Calculated properties

r2SCAN predicts that monoclinic In<sub>3</sub>As<sub>2</sub>Sb [Cm, No. 8] has a unit-cell edge length a of 22.99 Å, a length of lattice vector b of 4.430 Å, a c-axis lattice parameter of 7.672 Å, a density ρ of 5.553 g/cm3, a mean nearest-neighbour distance of 2.675 Å and a lattice angle β of the conventional cell of 109.4 degrees.
PBEsol predicts that Cs2Cu2Cl3Br3 [Cm] (+0.8% uniaxial strain along [010]) has a unit-cell edge length a of 12.56 Å, a length of lattice vector b of 7.272 Å, a c-axis lattice parameter of 6.173 Å, a density ρ of 4.355 g/cm3, a mean nearest-neighbour distance of 2.600 Å and a shortest Cl–neighbor distance in the first coordination shell of 2.274 Å.
PBE+D3(BJ) gives MoW3S8 [Imm2] a unit-cell edge length a of 3.153 Å, a length of lattice vector b of 24.23 Å, a c-axis lattice parameter of 5.461 Å, a density ρ of 7.198 g/cm3, a mean nearest-neighbour distance of 2.404 Å and a shortest Mo–neighbor distance in the first coordination shell of 2.401 Å.
PBE gives ordered In0.25Ga0.25Al0.5N [Pmm2, orthorhombic] a unit-cell edge length a of 3.410 Å, a length of lattice vector b of 4.621 Å, a c-axis lattice parameter of 5.968 Å, a density ρ of 5.201 g/cm3 and a mean nearest-neighbour distance of 1.930 Å.
PBEsol gives tetragonal GaAlP<sub>2</sub> [P-4m2, No. 115] ((110) in-plane biaxial strain of -1.2%) a unit-cell edge length a of 3.858 Å, a c-axis lattice parameter of 5.385 Å, a density ρ of 3.288 g/cm3, a mean nearest-neighbour distance of 2.352 Å, a shortest Al–neighbor distance in the first coordination shell of 2.353 Å and a maximum first-shell bond length around aluminum of 2.353 Å.
r2SCAN gives Ga5P2As3 [Imm2] a unit-cell edge length a of 3.946 Å, a length of lattice vector b of 19.72 Å, a c-axis lattice parameter of 5.576 Å, a density ρ of 4.864 g/cm3 and a mean nearest-neighbour distance of 2.391 Å.
PBE+D3(BJ) gives orthorhombic NbW<sub>2</sub>MoSe<sub>8</sub> [Pmm2, No. 25] (-2.4% axial strain in the [001] direction) a unit-cell edge length a of 3.333 Å, a length of lattice vector b of 12.66 Å, a c-axis lattice parameter of 5.604 Å, a density ρ of 8.341 g/cm3, a mean nearest-neighbour distance of 2.526 Å and a shortest W–neighbor distance in the first coordination shell of 2.516 Å.
LDA gives orthorhombic TaRe [Cmmm, No. 65] (-0.5% axial strain in the [010] direction) a unit-cell edge length a of 3.146 Å, a length of lattice vector b of 4.487 Å, a c-axis lattice parameter of 4.412 Å, a density ρ of 19.58 g/cm3, a mean nearest-neighbour distance of 2.709 Å and a shortest Ta–neighbor distance in the first coordination shell of 2.709 Å.
PBEsol predicts that rhombohedral PtNiCu<sub>2</sub> [R3m, No. 160] ((10-10) in-plane biaxial strain of +1%) has a unit-cell edge length a of 2.613 Å, a c-axis lattice parameter of 25.02 Å, a density ρ of 12.71 g/cm3, a mean nearest-neighbour distance of 2.523 Å, a shortest Cu–neighbor distance in the first coordination shell of 2.480 Å and a maximum first-shell bond length around copper of 2.672 Å.
PBEsol predicts that WC-type NbN (+1% axial strain in the [1-100] direction) has a unit-cell edge length a of 2.954 Å, a c-axis lattice parameter of 2.852 Å, a density ρ of 8.294 g/cm3, a mean nearest-neighbour distance of 2.216 Å, a shortest N–neighbor distance in the first coordination shell of 2.216 Å and a maximum first-shell bond length around nitrogen of 2.224 Å. Measurements on unstrained NbN (WC type, P-6m2) find a = 2.95 Å (Nb-rich limit of homogeneity range). Measurements on unstrained NbN (cubic, Fm-3m) find a density of 8.47 g/cm³ (298 K).
PBEsol gives orthorhombic Ti<sub>2</sub>CrN<sub>3</sub> [Immm, No. 71] ((001) in-plane biaxial strain of -0.8%) a unit-cell edge length a of 2.934 Å, a length of lattice vector b of 4.144 Å, a c-axis lattice parameter of 8.834 Å, a density ρ of 5.869 g/cm3, a mean nearest-neighbour distance of 2.054 Å and a shortest Cr–neighbor distance in the first coordination shell of 2.062 Å.
PBEsol gives rhombohedral SnGeTe<sub>2</sub> [R3m, No. 160] ((0001) in-plane biaxial strain of +2%) a unit-cell edge length a of 4.381 Å, a c-axis lattice parameter of 42.13 Å, a density ρ of 6.352 g/cm3, a mean nearest-neighbour distance of 2.981 Å, a shortest Te–neighbor distance in the first coordination shell of 2.916 Å and a maximum first-shell bond length around tellurium of 3.257 Å.
PBE gives rhombohedral LuSc<sub>3</sub>Ga<sub>2</sub>Al<sub>2</sub>O<sub>12</sub> [R3, No. 146] a unit-cell edge length a of 5.201 Å, a c-axis lattice parameter of 27.35 Å, a density ρ of 5.405 g/cm3, a mean nearest-neighbour distance of 1.960 Å, a shortest Al–neighbor distance in the first coordination shell of 1.874 Å and a maximum first-shell bond length around aluminum of 2.013 Å.
PBEsol predicts that hexagonal NiCu [P-6m2, No. 187] (remark: doubtful) has a unit-cell edge length a of 2.467 Å, a c-axis lattice parameter of 20.44 Å, a density ρ of 9.418 g/cm3, a mean nearest-neighbour distance of 2.460 Å and a shortest interatomic distance involving Ni of 2.448 Å.
PBEsol gives rhombohedral CdMn<sub>4</sub>S<sub>5</sub> [R-3m, No. 166] ((0001) in-plane biaxial strain of -0.75%) a unit-cell edge length a of 3.524 Å, a c-axis lattice parameter of 44.59 Å, a density ρ of 5.115 g/cm3, a mean nearest-neighbour distance of 2.494 Å, a shortest Mn–neighbor distance in the first coordination shell of 2.456 Å and a maximum first-shell bond length around manganese of 2.491 Å.
PBEsol predicts that LiAg3O2 [Ibam] has a unit-cell edge length a of 5.920 Å, a length of lattice vector b of 9.801 Å, a c-axis lattice parameter of 5.638 Å, a density ρ of 7.361 g/cm3, a mean nearest-neighbour distance of 2.056 Å and a shortest Ag–neighbor distance in the first coordination shell of 2.103 Å. In the lab, it shows a = 5.974, b = 9.945, c = 5.694 Å (diffraction, on the paper's own axes) and a density of 7.04 g/cm³.
r2SCAN gives monoclinic PtCo<sub>2</sub>NiB<sub>4</sub> [Pm, No. 6] ((100) in-plane biaxial strain of -1.5%) a unit-cell edge length a of 4.020 Å, a length of lattice vector b of 3.003 Å, a c-axis lattice parameter of 5.565 Å, a density ρ of 10.26 g/cm3, a mean nearest-neighbour distance of 1.956 Å and a shortest Ni–neighbor distance in the first coordination shell of 2.074 Å.
PBE predicts that rhombohedral GaAl<sub>3</sub>S<sub>6</sub> [R3, No. 146] ((0001) in-plane biaxial strain of +0.8%) has a unit-cell edge length a of 6.156 Å, a c-axis lattice parameter of 16.46 Å, a density ρ of 3.163 g/cm3, a mean nearest-neighbour distance of 2.407 Å, a shortest S–neighbor distance in the first coordination shell of 2.398 Å and a maximum first-shell bond length around sulfur of 2.586 Å.
PBE predicts that monoclinic MgGeO<sub>3</sub> [C2/m, No. 12] has a unit-cell edge length a of 12.88 Å, a length of lattice vector b of 3.067 Å, a c-axis lattice parameter of 5.845 Å, a density ρ of 4.257 g/cm3, a mean nearest-neighbour distance of 1.820 Å and a lattice angle β of the conventional cell of 101.6 degrees. When MgGeO3 (ilmenite, R-3) is measured, the density is 4.97 g/cm³.
PBEsol predicts that a sheet of PtSe<sub>2</sub> has a unit-cell edge length a of 3.699 Å, a mean nearest-neighbour distance of 2.500 Å and a thickness excluding van der Waals radii of 2.599 Å.
PBE+U predicts that hexagonal Gd<sub>3</sub>Cu<sub>11</sub>B<sub>4</sub> [P6/mmm, No. 191] has a unit-cell edge length a of 5.223 Å and a c-axis lattice parameter of 10.23 Å.
r2SCAN gives AgInAsCl [P3m1] (+1% biaxial strain in the (0001) plane) a unit-cell edge length a of 4.329 Å, a c-axis lattice parameter of 7.002 Å, a density ρ of 4.867 g/cm3, a mean nearest-neighbour distance of 2.561 Å, a shortest Ag–neighbor distance in the first coordination shell of 2.515 Å and a maximum first-shell bond length around silver of 2.753 Å.
PBE predicts that monoclinic RuCo [P2/m, No. 10] has a unit-cell edge length a of 4.438 Å, a length of lattice vector b of 2.609 Å, a c-axis lattice parameter of 6.364 Å, a density ρ of 10.82 g/cm3, a mean nearest-neighbour distance of 2.542 Å and a lattice angle β of the conventional cell of 90.29 degrees.
PBE gives KNi4Ga2 [I4/mcm] a unit-cell edge length a of 7.668 Å and a c-axis lattice parameter of 7.329 Å.